DFT results

With r2SCAN+D3(BJ), we obtain for a sheet of Sn2SeS3 (P-3m1) (3 layers) a cleavage energy Ecl of 0.32 J/m2.
Calculations on As_i^× in Ga3PAs2 (P3m1) (36-atom cell) with DFT-PBE yield a greatest distance moved by any host atom of 1.435 Å.
Calculations on a neutral Ge vacancy (4-fold site) in SnSi4C3Ge2 (P3m1) (30-atom cell) with revTPSS yield a N(E) within ~0.4 eV of EF of 0.152 states/eV per atom.
Calculations on CeSnO4 (I4_1/amd) with DFT-PBE yield a second-order elastic constant C33 of 247.1 GPa and a second-order elastic constant C44 of 39.38 GPa.
Calculations on the Sr2HfSiO6(110) surface (Fm-3m) (10.9 Å film) with HSE06@PBE yield an ionisation energy of 6.33 eV.
With DFT-PBE, we obtain for Cd_V in VAl3O6 (R3) (1 in 4) a calculated widest DOS gap near the Fermi level EF of 1.793 eV and a calculated energy separation between the highest filled and lowest empty states of 0.000 eV.
Calculations on Na2CdPb (F-43m) with DFT-PBEsol yield a N(E) within ~0.2 eV of EF of 0.215 states/eV per atom and a mean carrier speed at the Fermi energy of 6.904 10⁵ m/s.
Calculations on ordered Ca0.5Ba0.5S (R-3m) with DFT-PBEsol yield a unit cell dimension a of 4.226 Å, a c of 20.85 Å, a density ρ of 3.732 g/cm3, an average nearest-neighbor distance of 2.943 Å and a minimum distance between any two atoms of 2.888 Å.
Calculations on the calcium molybdate(001) surface (I4_1/a) (8.3 Å film) with DFT (LDA) yield a surface energy per unit area of 0.65 J/m2.
Calculations on ordered Zn0.75Cd0.25O (P-43m) with PBEsol+D3(BJ) yield a calculated electronic band gap of 0.19 eV. In the lab, Zn0.75Cd0.25O (alloy, P63mc) shows a band gap of 2.46 eV (film, near-band-edge luminescence).
With HSE06@PBE, we obtain for iridarsenite (IrAs2) (P21/c) a calculated Eg^dir of 1.550 eV.
Calculations on Lu2ScTaO7 (Ama2) with DFT-r2SCAN (remark: doubtful: it includes the strain energy of another functional's geometry) yield an excess enthalpy over a mechanical mixture of C2221 Lu3TaO7 and C2221 Sc3TaO7 of -13.54 meV atom⁻¹.
With DFT-PBEsol, we obtain for Nb6AlAu (Pm-3) an ω_max(Γ) of the simulation cell of 291.1 cm-1.
Calculations on an atomically thin sheet of BiSb3S3Te3 (Cm) (2 layers) with revPBE+D3(BJ) (remark: doubtful) yield an electron affinity (EA) of 5.45 eV.
Calculations on titanium monosilicide (Cmmm) with DFT-PBEsol yield a volume per atom of 14.1 Å³/atom.
With DFT-r2SCAN, we obtain for the Cu3Au-type La3In(111) surface (14.7 Å film) a surface energy per unit area of 0.77 J/m2.
With DFT-PBE, we obtain for the (110) surface of CrB4 (Immm) (9.7 Å film) (remark: doubtful: it includes the strain energy of another functional's geometry) a surface energy per unit area of 2.59 J/m2.
With SevenNet-0 (machine-learned potential), we obtain for V_As^× in CuAu-I In0.5Al0.5As (32-atom cell, from the pure elements) a defect formation energy of 2.28 eV.
With DFT-PBE, we obtain for the Cu3Sn(0001) surface (P6_3/mmc) (4.3 Å film) a work function of 4.37 eV.
Calculations on the ordered GaP0.5As0.5(11-20) surface (P3m1) (4.0 Å film) with DFT-PBE yield a calculated Eg^dir of 1.911 eV. As measured, GaP0.5As0.5 (alloy, F-43m) has a smallest direct gap of 2.04 eV (polycrystal, 1e+17 carriers per cm³, 300 K, electroreflectance).
With DFT-PBEsol, we obtain for the Ti2Mo2CN(100) surface (I-4m2) (4.2 Å film) a work function of 3.98 eV.
With PET-OMAD-S (machine-learned potential), we obtain for Au2AgSn (P-6m2) a second-order elastic constant C11 of 85.13 GPa, a second-order elastic constant C12 of 88.37 GPa, a second-order elastic constant C13 of 76.20 GPa, a second-order elastic constant C33 of 159.5 GPa and a second-order elastic constant C44 of 29.83 GPa.
With HSE06@PBE, we obtain for the RbInS2(110) surface (I-42d) (5.2 Å film) an electron affinity (EA) of 1.92 eV.
Calculations on Cu_i^× in ordered Al0.625In0.125Ga0.25P0.75As0.25 (P1) (32-atom cell, from the pure elements) with r2SCAN+rVV10 (remark: doubtful: it includes the strain energy of another functional's geometry) yield a defect formation energy of 2.04 eV.
Calculations on the wolframite-type scandium tantalate(001) surface (P2/c) (7.7 Å film) with DFT-PBEsol yield an ionisation energy of 6.28 eV.
Calculations on V_As^× in NaZnAs (P4/nmm) (24-atom cell) with DFT-PBEsol (remark: doubtful) yield a net spin magnetic moment per cell of 0.094 Bohr magnetons and a highest spin magnetic moment among all atomic sites of 0.005 Bohr magnetons.
Calculations on the L12 Pt3Cd(111) surface (4.6 Å film) with vdW-DF-C09 yield a work function of 5.09 eV.
Calculations on the W2MoSi4Ge2(001) surface (C2) (13.4 Å film) with HSEsol yield a work function of 4.35 eV.
Calculations on H_i^× in ordered Si0.125Ge0.875 (Cmm2) (under -1% of biaxial strain in the (110) plane, 32-atom cell, Si-rich) with DFT (LDA) (remark: doubtful: it includes the strain energy of another functional's geometry) yield a defect formation energy of 1.32 eV.
Calculations on the Ga2AlAs2Sb(11-20) surface (P3m1) (6.2 Å film) with DFT (LDA) yield an electron affinity (EA) of 5.00 eV.
Calculations on the RbMoRuAs2(100) surface (I-4m2) (5.8 Å film) with DFT-PBEsol (remark: doubtful: it includes the strain energy of another functional's geometry) yield a surface energy per unit area of 1.26 J/m2.
Calculations on a (001)-oriented film of rubidium borohydride (about 10 Å thick (on the ordered crystal's own axes), with F for the outermost H) with DFT-HSE06 yield an electron affinity (EA) of 0.76 eV.